Calculated properties

| crystal | space group | functional | rate of change of the top mode's frequency with pressure [cm-1/GPa] | mode Grüneisen parameter of the highest-frequency phonon | minimum phonon Gruneisen parameter with a low-frequency cutoff of 50 cm-1 | K0 [GPa] | experiment |
|---|---|---|---|---|---|---|---|
| Föppl-structure dilithium peroxide | - | DFT (r2SCAN) | 3.6 | 0.35 | 0.3 | 81 | bulk modulus = 94.77 GPa (powder, synchrotron XRD in a diamond anvil cell to 57 GPa) |
| Ni3O4 | Cmmm | r²SCAN+U | 1.7 | 0.44 | 0.35 | 163 | - |